{"formula": "PbZrO3", "sg": "P4mm", "xc": "DFT (r2SCAN)", "remark": "doubtful: it includes the strain energy of another functional's geometry", "formation energy from the elements [eV/atom]": -2.8}
{"formula": "kieserite-type MgH2SeO5", "sg": "C2/c", "experiment": "MgH2SeO5 (phase not stated): formation enthalpy -1298.2 kJ/mol, or -1.495 eV/atom (powder, 298.15 K, solution calorimetry)", "xc": "DFT (PBEsol)", "formation energy from the elements [eV/atom]": -1.4}
{"formula": "Hf3Nb2Cr3N8", "sg": "Pm", "xc": "DFT (PBEsol)", "formation energy from the elements [eV/atom]": -1.2}
{"formula": "MnRuPt2Ni4", "sg": "Pmm2", "xc": "DFT (PBE)", "formation energy from the elements [eV/atom]": -0.1}
{"formula": "ordered Ta0.5Nb0.5MoP2", "sg": "Pmm2", "xc": "DFT (LDA)", "remark": "doubtful: it includes the strain energy of another functional's geometry", "formation energy from the elements [eV/atom]": -0.9}
{"formula": "Ga4Al4N7P", "sg": "Cm", "xc": "DFT (PBEsol)", "formation energy from the elements [eV/atom]": -0.9}
{"formula": "RuC2", "sg": "Pmmn", "xc": "DFT (PBE)", "formation energy from the elements [eV/atom]": 0.5}
{"formula": "SiGe5P8", "sg": "Pm", "xc": "DFT (PBEsol)", "formation energy from the elements [eV/atom]": 0.2}
{"formula": "GdYSi4", "sg": "I-4m2", "xc": "DFT (PBEsol)", "formation energy from the elements [eV/atom]": -0.7}
{"formula": "TiMo2SiC4", "sg": "P3m1", "case": "ordered P3m1 structure with 30% unlike-atom pairs", "xc": "SevenNet-l3i5 (machine-learned potential)", "formation energy from the elements [eV/atom]": 0.1}
{"formula": "ordered Cd0.5Zn0.5Te0.875Se0.125", "sg": "P3m1", "xc": "RPBE", "remark": "doubtful: it includes the strain energy of another functional's geometry", "formation energy from the elements [eV/atom]": -0.4}
{"formula": "WReS2Se2", "sg": "R3m", "xc": "PBE+D3(BJ)", "formation energy from the elements [eV/atom]": -0.5}
{"formula": "ordered Cd0.875Zn0.125S0.5Te0.5", "sg": "R3m", "xc": "DFT (PBEsol)", "formation energy from the elements [eV/atom]": -0.4}
{"formula": "TiSnTaS6", "case": "sheet", "xc": "SCAN", "remark": "doubtful: it includes the strain energy of another functional's geometry", "formation energy from the elements [eV/atom]": -1.0}
{"formula": "ordered In0.4Ga0.2Al0.4Sb", "sg": "Cm", "xc": "DFT (LDA)", "remark": "doubtful: it includes the strain energy of another functional's geometry", "formation energy from the elements [eV/atom]": -0.1}
{"formula": "elpasolite Cs2LiLaCl6", "sg": "Fm-3m", "xc": "SCAN", "remark": "doubtful: it includes the strain energy of another functional's geometry", "formation energy from the elements [eV/atom]": -2.5}
{"formula": "ordered Ge1.5Si1.5N4", "sg": "P-6", "xc": "DFT (PBE)", "remark": "doubtful", "formation energy from the elements [eV/atom]": -0.5}
{"formula": "Mg5S4Se", "sg": "R3m", "xc": "MACE-MPA-0 (machine-learned potential)", "formation energy from the elements [eV/atom]": -1.4}
{"formula": "ordered Zr0.5Ti0.5Si", "sg": "Pmn21", "xc": "PET-OMAD-S (machine-learned potential)", "formation energy from the elements [eV/atom]": -0.9}
{"formula": "ilmenite CdTiO3", "sg": "R-3", "experiment": "formation enthalpy -1231 kJ/mol (298 K, Barin's thermochemical tables)", "xc": "SevenNet-0 (machine-learned potential)", "formation energy from the elements [eV/atom]": -2.3}
{"formula": "Ba2ScTaO6", "sg": "Fm-3m", "xc": "MACE-MPA-0 (machine-learned potential)", "formation energy from the elements [eV/atom]": -3.3}
{"formula": "ordered Hf1.5Zr1.5O", "sg": "C2", "xc": "DFT (r2SCAN)", "remark": "doubtful: it includes the strain energy of another functional's geometry", "formation energy from the elements [eV/atom]": -1.5}
{"formula": "Y5Ni2Bi", "sg": "I4/mcm", "xc": "DFT (PBEsol)", "formation energy from the elements [eV/atom]": -0.5}
{"formula": "tetragonal GeO2", "experiment": "formation enthalpy -580 kJ/mol (tetragonal, 298 K)", "xc": "MS2", "remark": "doubtful: it includes the strain energy of another functional's geometry", "formation energy from the elements [eV/atom]": -1.7}
{"formula": "Mn3SnC", "sg": "R-3m", "xc": "DFT (r2SCAN)", "remark": "doubtful: it includes the strain energy of another functional's geometry", "formation energy from the elements [eV/atom]": -0.1}
{"formula": "HfWO5", "sg": "C2/m", "case": "ordered Cm structure with 86% unlike-atom pairs", "xc": "DFT (PBEsol)", "formation energy from the elements [eV/atom]": -2.8}
{"formula": "BaTaIr6Si4", "sg": "P6/mmm", "xc": "DFT (PBEsol)", "formation energy from the elements [eV/atom]": -0.4}
{"formula": "CoSe", "sg": "P63/mmc", "experiment": "formation enthalpy -14.6 kcal/mol (298 K)", "xc": "rSCAN", "remark": "doubtful: it includes the strain energy of another functional's geometry", "formation energy from the elements [eV/atom]": -0.1}
{"formula": "ordered Ta0.5Nb0.5P", "sg": "C2", "xc": "AM05", "remark": "doubtful: it includes the strain energy of another functional's geometry", "formation energy from the elements [eV/atom]": -1.1}
{"formula": "TiTa", "sg": "Pm-3m", "xc": "rev-vdW-DF2", "formation energy from the elements [eV/atom]": 0.1}
{"formula": "GeBi2Se2Te2", "sg": "Imm2", "xc": "DFT (LDA)", "formation energy from the elements [eV/atom]": -0.1}
{"formula": "KRbSn2O3", "sg": "R-3m", "xc": "DFT (r2SCAN)", "formation energy from the elements [eV/atom]": -1.6}